Computed values

MACE-MPA-0 (machine-learned potential) predicts that CdZn₂Se₃ (P3m1) has a compression modulus of 50 GPa.

PET-OMat-S (machine-learned potential) predicts that CoRh (Pnma) has a compression modulus of 119 GPa.

r2SCAN gives Ag5Li3 (P4/mmm) (-0.5% biaxial strain in the (110) plane) a mean atomic volume of 17.5 Å^3/atom.

HSE06 gives Ga₂Se₂Te (I4₁md) ((001)-plane biaxial strain: +0.75%) (remark: doubtful) an electron effective mass of 0.19 mₑ.

PET-OMAD-S (machine-learned potential) predicts that Hf₃TiP₄ (P3m1) has a compression modulus of 146 GPa.

r2SCAN gives CsAgCdS2 (I-4m2) an optical reflectivity at a wavelength of 589 nm of 18.59 %, an index of refraction n for 589 nm light of 2.502, a k at 589 nm of 0.174, an index of refraction n for 193 nm light of 2.497 and a k at 193 nm of 1.797.

PET-OMAD-S+D3(BJ) (machine-learned potential) predicts that TaNb2VN4 (Pmm2) (+2% biaxial strain in the (001) plane) has an E_strained − E_unstrained of 17.03 meV/atom and a mean in-plane stress (negative in compression) of 13.48 GPa.

PBEsol gives In₃Sc₂N₅ (C2/m) (+1% uniaxial deformation along [001]) an electron effective mass of 0.18 mₑ.

HSE06+D3 gives Hf₂Te₃OCl₄ (Cm) a D_calc of 5.678 g/cm³, an average distance from each atom to its closest neighbor of 2.414 Å, an a of 6.418 Å, a b of 11.99 Å, a c-axis length of 7.222 Å and a conventional unit cell angle β of 109.1 degrees.

PBEsol predicts that MgCu₂SiSSe₃ (P1) (P1 atomic arrangement with 50% mixed pairs) has a compression modulus of 70 GPa.

PBEsol predicts that wurtzstannite copper cadmium germanium sulfide (+1.6% uniaxial deformation along [001]) has a mean atomic volume of 19.5 Å^3/atom. When unstrained Cu2CdGeS4 (Pmn21) is measured, the volume is 19.85 Å³/atom (diffraction).

MVS gives Co₂HfSi₂ (I4/mmm) (+3% uniaxial deformation along [110]) an electronic DOS in a window of about ±0.2 eV centered on the Fermi energy of 0.623 states/eV per atom.

DD-r²SCANH gives GdCuO₂ (R3̄m) a theoretical bandgap energy of 4.19 eV.

optPBE-vdW gives Sr2HfTiSe6 (P4mm) an electronic DOS in a window of about ±0.2 eV centered on the Fermi energy of 0.176 states/eV per atom.

PBEsol predicts that Lu₂NBi (P4/nmm) (under an applied pressure of 8 GPa) has a mean atomic volume of 19.5 Å^3/atom.

AM05 gives IrAlO4 (P-421m) (remark: doubtful: it includes the strain energy of another functional's geometry) a relative energy vs. I41md ordering of 8.891 meV/atom.